Computed values

## Yb in Fm-3m, No. 225
vdW-DF2 results
cell volume per atom: 37 Å^3/atom
experiment: Yb (P63/mmc): volume = 41.63 Å³/atom (diffraction)

## CoPt3 in Pm-3m
PBE0 results
cell volume per atom: 15 Å^3/atom
experiment: volume = 14.06 Å³/atom (diffraction)